DFT results

| formula | symmetry | system | method | remark | result | experiment |
|---|---|---|---|---|---|---|
| Ga2Cu2Dy | I4/mmm, No. 139 | - | DFT-r2SCAN | - | largest single-site spin moment (m_max) 4.756 μ_B | - |
| Ce2O2S | P-3m1, No. 164 | (0001) biaxial strain, ε = +2% | DFT-PBEsol | - | largest single-site spin moment (m_max) 0.794 μ_B; energy relative to the unstrained structure 8.988 meV atom⁻¹; average in-plane normal stress (+ tensile, − compressive) 3.888 GPa | - |
| MnNa2S2 | Ibam, No. 72 | - | optB88-vdW | not the ground state | largest single-site spin moment (m_max) 4.119 μ_B | - |
| GaFe | Pm-3m, No. 221 | - | GAM | - | largest single-site spin moment (m_max) 2.382 μ_B | - |
| FeMgLiO3 | Imm2, No. 44 | +1.5% uniaxial deformation along [001], cell otherwise fixed | DFT-r2SCAN | - | largest single-site spin moment (m_max) 4.042 μ_B; energy relative to the unstrained structure 1.390 meV atom⁻¹; tension-positive uniaxial stress 3.888 GPa | - |
| CrTlF6 | R-3, No. 148 | (0001) biaxial strain, ε = +1.5% | LDA+U | - | largest single-site spin moment (m_max) 2.783 μ_B | - |
| CrGeF4 | C2/c, No. 15 | at 3 GPa | HISS | - | largest single-site spin moment (m_max) 3.321 μ_B | - |
| FeCN2 | P-6m2, No. 187 | - | HSEsol | - | largest single-site spin moment (m_max) 3.610 μ_B | - |
| Pt2VSe5Te | P3m1, No. 156 | - | HISS | - | largest single-site spin moment (m_max) 2.003 μ_B | - |
| SrCaCoMoO6 | P4/n | - | DFT-HSE06 | - | largest single-site spin moment (m_max) 2.699 μ_B | - |
| C10H10FeN4O10 | P-1 | at 3 GPa | DFT-HSE06 | - | largest single-site spin moment (m_max) 3.591 μ_B | - |
| CrLi2RbO4 | I-42m, No. 121 | ferromagnetic order | DFT-HSE06 | - | largest single-site spin moment (m_max) 0.979 μ_B | - |
| FeS2I | C2/m, No. 12 | (001) biaxial strain, ε = +1.5% | DFT-HSE06 | - | largest single-site spin moment (m_max) 1.230 μ_B | - |
| AlIrCa2O6 | C2/m, No. 12 | - | HSEsol | - | largest single-site spin moment (m_max) 1.197 μ_B | - |
| OsCuC5N6O | I4mm | - | DFT-r2SCAN | - | largest single-site spin moment (m_max) 0.707 μ_B; optical transition energy (median) 6.886 eV | - |
| CdMnTe2 | Cm | - | DFT (LDA) | - | largest single-site spin moment (m_max) 4.108 μ_B | - |
| IrF4 | Fdd2, No. 43 | at 7.5 GPa | SCAN+rVV10 | - | largest single-site spin moment (m_max) 0.694 μ_B | - |
| PtVS3Se | P3m1, No. 156 | ferromagnetic (10-10) sheets with alternating magnetization | M06-SX | - | largest single-site spin moment (m_max) 1.400 μ_B | - |
| Nd2O3 | P-3m1 | - | PBEsol0 | - | largest single-site spin moment (m_max) 2.822 μ_B | ordered moment 1.87 μB (trigonal A-type, ceramic, for Nd, 0.28 K, neutron powder diffraction) |
| MnBr2 | C2/m, No. 12 | - | DFT (LDA) | - | largest single-site spin moment (m_max) 4.690 μ_B | MnBr2 (trigonal, P-3m1): ordered moment 5 μB (for Mn, 1.35 K) |
| TiCrCl5 | Immm, No. 71 | - | DFT-HSE06 | - | largest single-site spin moment (m_max) 3.611 μ_B | - |
| Ni2PbCl6 | P-31m, No. 162 | - | DFT-HSE06 | - | largest single-site spin moment (m_max) 1.659 μ_B | - |
| CrCu2Se4 | Ama2, No. 40 | - | DFT-HSE06 | - | largest single-site spin moment (m_max) 2.561 μ_B | - |
| CoSr2N2O8 | C2/m, No. 12 | - | DFT-HSE06 | - | largest single-site spin moment (m_max) 2.702 μ_B | - |
| CoLa2SrBaTe2O12 | R3, No. 146 | - | DFT-PBEsol | - | largest single-site spin moment (m_max) 2.495 μ_B | - |
| LaTiAl2O6 | P4/mmm | on the lattice of LaYAl2O6 | DFT-HSE06 | - | largest single-site spin moment (m_max) 0.947 μ_B | - |
| EuFCl | P4/nmm | - | r2SCANh | - | largest single-site spin moment (m_max) 6.624 μ_B | - |
| KRuO3 | P21/c | - | r2SCAN+D3(BJ)-ATM | - | largest single-site spin moment (m_max) 0.484 μ_B | - |
| Cr2Nb2HfN5 | Imm2, No. 44 | - | HSE12 | - | largest single-site spin moment (m_max) 2.841 μ_B | - |
| MnPb4Se2Te3 | I4mm, No. 107 | - | PBEsol+U | not the ground state | largest single-site spin moment (m_max) 4.606 μ_B | - |
| BaFeSbO6 | P312 | spins alternating (10-11) planes | DFT-HSE06 | - | largest single-site spin moment (m_max) 2.861 μ_B | - |
| Fe2Pr2O3Se2 | I4/mmm, No. 139 | (001) biaxial strain, ε = -3% | HISS | - | largest single-site spin moment (m_max) 3.245 μ_B | - |